* C4H6N4O3Se2 (P-1), with the lattice vectors of C4H6N4O3S2: HSE06+D3(BJ) theoretical min. direct gap 4.218 eV, reciprocal of the direction-averaged inverse hole effective mass 3.933 m₀
* SrGe3Te4 (Pm): HSE06 hybrid DFT theoretical min. direct gap 0.913 eV, median optical excitation energy 2.827 eV
* Ti2ZnBr4 (C2/m): HSE12s theoretical min. direct gap 0.588 eV
* B7N3P3As (Imm2), +1.6% axial strain in the [001] direction: BEEF-vdW theoretical min. direct gap 0.551 eV
* cobalt(III) chloride (R-3): HSEsol theoretical min. direct gap 3.331 eV
* C2N4O4Se3 (C2/c): rVV10 theoretical min. direct gap 0.956 eV
* Hf2TiS6 (P-31m): HSEsol theoretical min. direct gap 1.958 eV
* Sn5SSe3Te (I4mm), +1% axial strain in the [001] direction: r2SCAN meta-GGA theoretical min. direct gap 0.281 eV
* C7H3F2As (P21/m): HSE06+D3 theoretical min. direct gap 3.364 eV
* CsB3S5 (P1): DFT (PBEsol) theoretical min. direct gap 2.430 eV
* 2H-ScCuO2 (P63/mmc), +1.5% uniaxial strain along [0001], other dimensions held: M06-2X (remark: doubtful: the step to a band edge, which was taken from another method's bands, may not hold here) theoretical min. direct gap 7.078 eV [experimental value: unstrained ScCuO2 (3-layer polytype, R-3m): optical gap = 3.88 eV (powder, UV-vis absorption spectra)]
* CaGaAlSe2TeS (P1): GW (G0W0 from r²SCAN) theoretical min. direct gap 3.505 eV
* K2AuGaF6 (C2/m): HSE12s theoretical min. direct gap 5.111 eV
* Na2AlH5 (P4/mmm), (110) in-plane biaxial strain of +3.6%: HSE06 hybrid DFT theoretical min. direct gap 3.104 eV, reciprocal of the direction-averaged inverse hole effective mass 0.932 m₀, median optical excitation energy 8.143 eV, strain energy 4.627 meV atom⁻¹, average of the two in-plane principal stresses (tension taken as positive) 1.717 GPa
* Na2HfCl4Br2 (C2/m): HSE06 hybrid DFT theoretical min. direct gap 5.152 eV
* cubic silver orthophosphate, +1.6% axial strain in the [001] direction: WC (remark: doubtful: the gap is so narrow that the bands may be crossed or inverted) theoretical min. direct gap 0.192 eV